Computed values

The (001) surface of ZrNbP [Pnma] (16.5 Å film) was studied in DFT (PBEsol), where its calculated E_gap equals 0.0 eV. Within r2SCAN+rVV10, cubic trisodium bismuthide(110) surface (16.1 Å thick layer) (remark: doubtful: it includes the strain energy of another functional's geometry) is found to have a surface energy γ of 0.5 J m⁻². The (010) surface of TaVO5 [P21/m] (9.3 Å film) was studied in DFT (PBE), where its surface energy γ equals 0.6 J m⁻². A neutral nitrogen vacancy defect in ordered Ga0.5Sc0.5N [P-4m2] (32 atoms per supercell) was studied in r2SCAN meta-GGA, where its calculated largest energy gap near the Fermi level equals 0.895 eV and its calculated gap between the highest occupied and lowest unoccupied levels equals 0.311 eV. Within PBE+D3(BJ), AlGaO3(11-20) surface [R3c] (4.9 Å thick layer) is found to have an E_vac − E_CBM of 4.8 eV. Within revPBE, a slab cut parallel to the (010) plane of ZrO2 (zirconium(IV) oxide) (around 8 angstroms thick, outermost zirconium swapped out for titanium) is found to have an E_vac − E_CBM of 2.6 eV. Within optB88-vdW, Rh2NdSi2(100) surface [I4/mmm] (4.1 Å thick layer) (remark: doubtful: it includes the strain energy of another functional's geometry) is found to have a surface energy γ of 2.0 J m⁻². Within WC, a neutral O interstitial in NiCr2O4 [Fd-3m] (28-atom cell) is found to have a DOS near EF (about ±0.4 eV) of 0.446 states/eV per atom, a spin polarization near the Fermi level of 86.71 %, a total spin magnetic moment of the cell of 14 μ_B and a largest atomic spin magnetic moment of 2.638 μ_B. ordered Sc0.5Al0.5N(11-20) surface [P3m1] (8.4 Å thick layer) was studied in DFT (PBEsol) (remark: doubtful: it includes the strain energy of another functional's geometry), where its surface energy γ equals 1.5 J m⁻². ordered Sr0.5Ca2.5NbO4 [I4/mmm] was studied in DFT (PBEsol), where its average volume per atom equals 13 A^3/atom. Within DFT (PBEsol), a slab cut parallel to the (111) plane of Sc (scandium) (~8 Å thick) is found to have a work function φ of 3.6 eV. Within HSE06@PBE, Si3GeSn2(010) surface [Imm2] (hydrogen-terminated film, 8.3 Å thick) is found to have an E_vac − E_CBM of 3.4 eV. Within vdW-DF, Ta2ZrSi6 [C222] is found to have a DOS near EF (about ±0.4 eV) of 0.256 states/eV per atom. ordered Na0.5Li0.5S [C2/m] was studied in DFT (PBE), where its calculated minimum direct band gap equals 1.730 eV. Within r2SCAN meta-GGA, cubic zirconium(IV) carbide(110) surface (8.3 Å thick layer) is found to have a DOS near EF (about ±0.2 eV) of 0.400 states/eV per atom. ordered K1.5Na0.5TeO3 [P-3] was studied in SevenNet-l3i5 (machine-learned potential), where its average volume per atom equals 19 A^3/atom. Within r2SCAN meta-GGA, a copper substitutional on nickel in NiPdGeSi [P21] (substitution level 1/8) is found to have a lattice parameter along the a axis of 4.578 angstrom, a lattice parameter b of 4.389 angstrom, a lattice constant c of 5.709 angstrom, an avg. dopant–NN distance (10 neighbors) of 2.578 angstrom and a volume change per atom of 0.936 %. Within r2SCAN meta-GGA, Sn3HfO8(010) surface [Cmmm] (6.9 Å thick layer) (remark: doubtful: it includes the strain energy of another functional's geometry) is found to have a surface energy γ of 1.2 J m⁻². Within DFT (PBEsol), PbAl3 [Pm-3m] is found to have a crystal density of 5.784 g/cm^3, an average distance from each atom to its closest neighbor of 3.081 angstrom, a lattice parameter along the a axis of 4.357 angstrom, an average distance from Pb to its 12 nearest neighbors of 3.081 angstrom and an average distance from Al to its 12 nearest neighbors of 3.081 angstrom. ordered Ga0.25Al0.75P0.25As0.75(010) surface [Cm] (6.0 Å thick layer) was studied in HSE06@PBE, where its E_vac − E_CBM equals 4.8 eV. zircon lutetium vanadate(110) surface (7.5 Å thick layer) was studied in r2SCAN+rVV10, where its surface energy γ equals 1.1 J m⁻². Within DFT (PBE), Nb2SC(010) surface [Imm2] (6.4 Å thick layer) is found to have a work function φ of 4.9 eV. An oxygen substitutional on nitrogen (site 2 of 4) in Ge3N4 (trigermanium tetranitride) [P31c] (substitution level 1/16) was studied in DFT (PBE) (remark: doubtful), where its total spin magnetic moment of the cell equals 0.184 μ_B and its largest atomic spin magnetic moment equals 0.013 μ_B. Within r2SCAN meta-GGA, a two-dimensional structure of TiCdCl6 (remark: doubtful: it includes the strain energy of another functional's geometry) is found to have a heat of formation of -1.6 eV/atom. A chlorine substitutional on sulfur (next to 2 Sn and 1 Ta) in SnTaS2Se2 [Pm] (substitution level 1/8) was studied in r2SCAN+D3(BJ) (remark: doubtful: it includes the strain energy of another functional's geometry), where its substitution energy E_sub equals -0.8 eV. Within HSE06@PBE, the (110) surface of zinc-blende BP [F-43m] (16.1 Å film) is found to have a calculated minimum direct band gap of 2.362 eV. In the lab, BP (F-43m) shows a smallest direct gap of 4.25 eV (film, photo- and electroreflectance). Al2Ga2In3ScO12 [R3] was studied in MACE-MPA-0+D3(BJ) (machine-learned potential), where its heat of formation equals -2.4 eV/atom. Within DFT (PBE), the (100) surface of HfTiO4 [C2/m] (15.4 Å film) is found to have an E_vac − E_VBM of 6.0 eV. Within DFT (PBEsol), a neutral niobium-on-tantalum antisite defect in ordered Ta0.2Nb0.8N [P-6m2] (40 atoms per supercell) is found to have a DOS near EF (about ±0.4 eV) of 0.117 states/eV per atom. A neutral aluminum vacancy defect in AlYLiSi2 [Imm2] (35-atom simulation cell, with respect to the elemental phases) was studied in MACE-MPA-0 (machine-learned potential), where its formation energy E_f equals 1.3 eV. Within DFT (PBEsol), Cd2AsBr [P3m1] is found to have a lattice parameter along the a axis of 4.165 angstrom, a lattice constant c of 7.066 angstrom, a crystal density of 5.939 g/cm^3, an average distance from each atom to its closest neighbor of 2.710 angstrom and a shortest interatomic distance d_min of 2.687 angstrom. A palladium substitutional on ruthenium in Al6Cu2Ru [P-3m1] (substitution level 1/4) was studied in DFT (PBE), where its DOS near EF (about ±0.4 eV) equals 0.359 states/eV per atom.